Formula; Symmetry; experiment; Method; Remark; Formation energy [eV per atom]
monoclinic ordered Sn0.5Ge0.5BiSbTe4; P2, #3; -; PET-OMat-S (machine-learned potential); -; -0.09
tetragonal ordered In0.6Al0.4P; I-4m2, #119; -; DFT-PBE; doubtful: it includes the strain energy of another functional's geometry; -0.36
tetragonal ordered Ga0.8Al0.2P0.2As0.8; I-4m2, #119; -; DFT-PBEsol; -; -0.35
epsilon-InSe; P-6m2; InSe (R3m): formation enthalpy -118 kJ/mol (powder, 298 K, standard enthalpy from Barin's thermochemical tables); DFT (LDA); doubtful: it includes the strain energy of another functional's geometry; -0.47
monoclinic Ni3In2Sb2; Cm, #8; -; DFT-PBE; -; -0.18
orthorhombic TiGeSi; Fdd2, #43; -; DFT-r2SCAN; -; -0.44
monoclinic ordered ThSe0.5S2.5; Pm, #6; -; r2SCAN+D3(BJ); -; -1.81
cubic TiFe; Pm-3m, #221; formation enthalpy -45 kJ/mol (at 298 K, by solution calorimetry); DFT-r2SCAN; -; -0.24